When C1 Ge1 Si2 (P1, no. 1) is calculated with DFT (r2SCAN), the lattice parameter along the a axis is 6.033 Å, the b lattice parameter is 6.052 Å, the c is 6.056 Å, the ρ is 3.883 g/cm3, the nearest-neighbor distance averaged over all atoms is 2.025 Å and the shortest bond length from C to its first coordination sphere is 1.874 Å.

We ran DFT (PBE) on NiCo2Si2 (P3m1) and found that its calculated E_g is 0.00 eV.

When ordered In0.5Ga0.5P0.75Sb0.25 (Amm2, no. 38) (-2.4% axial strain in the [100] direction) is calculated with MACE-MPA-0 (machine-learned potential), the mean atomic volume is 25.6 Å³/atom.

We ran DFT (PBEsol) on a sheet of MoO3 (+1% biaxial strain in its plane) (remark: doubtful) and found that its longest Mo bond length in the first coordination shell is 2.155 Å.

We ran DFT (PBEsol) on K1 O1 Te1 V1 (Pmm2, no. 25) and found that its mean atomic volume is 25.3 Å³/atom.

We ran WC on Cl2 I1 Na3 (P-6m2, no. 187) and found that its hole effective mass m_h* harmonically averaged over directions is 0.607 m0.

When ordered In0.75Ga0.25N (P-43m, no. 215) is calculated with r²SCAN+rVV10, the ν_H is 0.328, the Vickers hardness (empirical model) is 9.410 GPa, the longitudinal wave velocity of the polycrystalline aggregate is 5.996 km s⁻¹, the polycrystalline shear wave velocity is 3.031 km s⁻¹ and the Debye temperature (elastic) is 415.9 K.

We ran DFT (LDA) on Cd4Se3S (Pm-3m) and found that its calculated E_g is 0.00 eV.

We ran DFT (PBEsol) on Ag1 Cs5 Te3 (P-62m, no. 189) and found that its effective mass of electrons is 0.29 m0.

When Cd3 P2 (P-3m1, no. 164) is calculated with DFT (PBEsol), the mean atomic volume is 20.8 Å³/atom. Experiment gives Cd3 P2 (Pn-3m) a volume of 22.25 Å³/atom (diffraction).

When ordered InTe0.25Se0.25S0.5 (P3m1, no. 156) is calculated with PET-OMAD-S+D3(BJ) (machine-learned potential), the mean atomic volume is 27.1 Å³/atom.

We ran DFT (PBEsol) on Fe1 Ni1 Ru2 (C2/m, no. 12) and found that its formation energy is 0.15 eV per atom.

When ordered Hf0.25Zr0.25Ti0.5O2 (Pmm2, no. 25) (+1.2% axial strain in the [001] direction) is calculated with MACE-MPA-0+D3(BJ) (machine-learned potential), the E_strained − E_unstrained is 0.705 meV per atom and the axial stress under uniaxial loading (tensile positive) is 1.457 GPa.

We ran DFT (PBE) on Au1 In1 Te2 (I4/mcm, no. 140) and found that its ρ is 8.679 g/cm3, its nearest-neighbor distance averaged over all atoms is 3.005 Å, its lattice parameter along the a axis is 7.648 Å, its c is 7.418 Å and its average distance from the In site to its 4 nearest neighbors is 2.902 Å.

We ran SevenNet-l3i5 (machine-learned potential) on Fe1 Ni1 Pd1 Pt1 (Pmmm, no. 47) and found that its formation energy is -0.14 eV per atom.

We ran AM05 on B2 NiAl (Pm-3m) and found that its density of states within about 0.2 eV of the Fermi energy is 0.411 states/eV per atom and its avg. Fermi velocity v_F is 7.384 10⁵ m/s.